ordered ZrPdAgIn₀.₅Al₀.₅ in P4̄m2, neutral Al-on-In antisite defect (Al(In)), 32-atom host supercell, chemical potentials taken from the elemental phases by HSE06 (remark: doubtful: it includes the strain energy of another functional's geometry) => formation energy -0.12 eV
AgGaS2 in Pna21, (010) surface, 11.9 Å film by r²SCAN => computed smallest direct gap 2.062 eV; vs measured: AgGaS2 (Pna21): band gap = 2.7 eV (nanostructure, 295 K, optical absorption)